DFT results

Compound  Symmetry  Case  Functional  Remark  Result  lab value
tetragonal AlPdSrSi$_{2}$  I-4m2  -  DFT-r2SCAN  -  atomic volume 19 Å³ per atom  -
tetragonal TiSi$_{4}$C$_{5}$  I-4m2  -  DFT-PBEsol  -  Hill shear modulus 104.0 GPa; aggregate Young's modulus Y (VRH) 267.3 GPa; elastic constant C$_{11}$ 445.2 GPa; elastic constant C$_{12}$ 37.27 GPa; elastic constant C$_{13}$ 138.0 GPa  -
monoclinic PdGeS$_{4}$  C2/m  -  DD-r²SCANH  -  computed band gap 1.0 eV  -
orthorhombic MgCaS$_{2}$  Cmcm  -  DSH  -  computed min. direct gap 4.682 eV  -
rhombohedral ordered Ga$_{0.25}$Al$_{0.75}$N  R3m  (0001) biaxial strain, ε = -2%  PBEsol on HSE06 bands + SOC  -  isotropically averaged electron mobility μ$_{e}$ at room temperature 492.7 cm²/Vs; μ$_{n}$ (∥ strain plane, avg., 300 K) 462.8 cm²/Vs; 300 K electron mobility, perpendicular to the plane of strain 552.6 cm²/Vs; orientation-averaged mobility of holes at room temperature 30.47 cm²/Vs; mean in-plane hole mobility at room temperature (plane of strain) 45.68 cm²/Vs; hole mobility perpendicular to the strained plane at room temperature 0.051 cm²/Vs  Ga0.25Al0.75N (alloy, P63mc): electron mobility 23.3 cm²/(V s) (film, 8.1e+18 carriers per cm³, n-type, Si-doped)
cubic Pt$_{3}$Ni  Pm-3m  fixed TaPt$_{3}$ cell  DFT-PBEsol  -  lowest optical-branch frequency at the BZ center (negative for an imaginary mode) 96.07 cm^-1  -
tetragonal ordered Mg$_{0.5}$Hg$_{0.5}$Te  I-42d  -  DFT-PBEsol  doubtful  ε$_{s}$ 14  -
Ag3TiF7  R3m  +2% uniaxial strain along [11-20]  HSE06+BSE  -  E$_{b}$ (lowest direct exciton) 1.074 eV; lowest dipole-allowed exciton energy 2.438 eV  -
In2PBi  R3m  -  DFT-PBEsol  -  heat of formation 0.0 eV atom⁻¹  -
LiAgZnSiSe4  I-4  -  HISS+SOC  -  bulk modulus K 50 GPa  -
wurtzite-stannite Cu$_{2}$MnSiS$_{4}$  -  -  DFT-r2SCAN  -  highest Gamma-point phonon wavenumber of the calculated cell 512.1 cm^-1; maximum local spin moment 4.320 μB  ordered moment 4.1 μB (for Mn, 2 K, neutron powder diffraction)
rhombohedral IrRbS$_{2}$  R-3m  -  SOGGA  -  elastic constant C$_{13}$ 45.65 GPa; elastic constant C$_{33}$ 92.56 GPa; elastic constant C$_{44}$ 39.96 GPa; ν$_{H}$ 0.263; isotropic aggregate V$_{P}$ 4.461 km/s; aggregate shear-wave velocity V$_{S}$ 2.531 km/s  -